We ran HISS on Sn4Ti7 (C2/m, No. 12) and found that its near-Fermi-level density of states (DOS, window half-width ≈ 0.4 eV) is 0.604 states/eV per atom.

We ran HSE06 on molybdenum diarsenide(010) (C2/m, No. 12) (9.8 Å thick layer) and found that its near-Fermi-level density of states (DOS, window half-width ≈ 0.2 eV) is 0.357 states/eV per atom.

When PtSn4S10 (C2/m, No. 12) is calculated with LDA, the reciprocal of the direction-averaged inverse hole effective mass is 1.418 m₀.

We ran PBEsol on a Sr_Ba center (12-fold site) in BaGe3 (I4/mmm, No. 139) (substituted fraction x = 1/8) and found that its near-Fermi-level density of states (DOS, window half-width ≈ 0.4 eV) is 0.405 states/eV per atom.

We ran GFN1-xTB (tight binding) on tungsten sulfoselenide (P-6m2, No. 187) (remark: doubtful: it relaxed to a cell whose proportions differ from the given one's by over 8%) and found that its calculated widest DOS gap near the Fermi level EF is 1.256 eV and its calculated occupied-unoccupied gap is 1.256 eV. In experiments on WSeS (P3m1), the optical gap is 1.89 eV (film, 1 layer, 4 K, reflectance contrast and photoluminescence).

We ran PBEsol on RuPN (Pmn21) and found that its energy relative to the composition-weighted average of RuN2 and RuP2 in their Pnnm forms is -24.48 meV per atom.

When a Zn_Sn center in Sn2AlPd6 (P-62m, No. 189) (dopant: Zn, 8.33%) is calculated with r2SCAN+SOC, the near-Fermi-level density of states (DOS, window half-width ≈ 0.4 eV) is 0.336 states/eV per atom.

When a Se_As center in AlIn2As2Sb (I-4m2, No. 119) (substituted fraction x = 1/10) is calculated with r2SCAN+SOC (remark: doubtful), the ΔE_sub is 0.09 eV.

When a (101) thin film of Sn2Ni4Sr (~8 Å thick, outermost Ni replaced by Cu) is calculated with HSE06, the calculated band-gap energy is 0.00 eV.

When Ru substituting for Rh in TiRh3 (P63/mmc) (1 in 18) is calculated with HSE06 (remark: doubtful: it includes the strain energy of another functional's geometry), the ΔE_sub is 0.57 eV.

We ran PBEsol on a neutral H_i center in In2Sc2Y3N7 (R3m, No. 160) (42-site supercell) (remark: doubtful) and found that its net spin magnetic moment per cell is 0.352 μ_B and its highest spin magnetic moment among all atomic sites is 0.024 μ_B.

When a Sb_Pb center (site 1 of 6) in Pb6SSe2Te3 (P3m1, No. 156) (substituted fraction x = 1/18) is calculated with HSE06 (remark: doubtful: it includes the strain energy of another functional's geometry), the ΔE_sub is 1.58 eV.

When A-gadolinium oxide(11-20) (3.7 Å thick layer) is calculated with HSE06, the VBM depth below vacuum is 5.15 eV.

We ran LDA on a neutral V_N center in Mg2Ca6N (Fm-3m, No. 225) (36-site supercell) and found that its near-Fermi-level density of states (DOS, window half-width ≈ 0.4 eV) is 0.875 states/eV per atom.

When a neutral V_Ni center (next to 3 Ga, 4 Ni, 3 Sc and 1 Ti) in Ga2Ni4TiSc (P-6m2, No. 187) (32-site supercell) is calculated with LAK, the near-Fermi-level density of states (DOS, window half-width ≈ 0.4 eV) is 0.658 states/eV per atom.

When Lu7YC3N (Cm, No. 8) is calculated with r2SCAN, the mean Y–neighbor distance (3 nearest neighbors) is 2.459 Å and the mean Lu–neighbor distance (3 nearest neighbors) is 2.394 Å.

When CrMo2W (F-43m, No. 216) is calculated with PBEsol+DMFT, the calculated band-gap energy is 0.00 eV.

When a neutral Al-on-Sb antisite (site 2 of 3) in Ga6AlAsSb6 (Imm2) (28-atom cell, from the pure elements) is calculated with r2SCAN (remark: doubtful), the defect formation energy is 1.67 eV.

We ran revM06 on a neutral Fe vacancy in AgFeI4 (I-4) (30-atom cell) (remark: not the ground state; doubtful) and found that its calculated widest DOS gap near the Fermi level EF is 1.503 eV and its calculated occupied-unoccupied gap is 1.503 eV.

We ran HSE06 on a neutral V_Zn center (site 6 of 8) in Zn8SSe4Te3 (Pm, No. 6) (32-site supercell) (remark: doubtful: the run may have ended in a false, metastable or unconverged electronic or spin state) and found that its calculated widest DOS gap near the Fermi level EF is 1.938 eV and its calculated occupied-unoccupied gap is 0.000 eV.

When a S_Ga center (3-fold site) in iron trigallide (P42/mnm, No. 136) (substituted fraction x = 1/24) is calculated with PBEsol, the ΔE_sub is 0.42 eV.

When TlY2RbS4(11-20) (P-6m2, No. 187) (10.0 Å thick layer) is calculated with GAM (remark: doubtful: it includes the strain energy of another functional's geometry), the surface formation energy is 0.53 J m-2.

We ran r2SCAN on a neutral Br_i center in Sn2CsBr5 (Fmmm, No. 69) (32-atom supercell, referenced to the pure elements) and found that its defect formation energy is 0.95 eV.

We ran PBEsol on PtPd2Ge2 (Cmc21, No. 36) (remark: without LO-TO splitting) and found that its highest phonon wavenumber at q = 0 (without LO–TO splitting) is 229 cm^-1.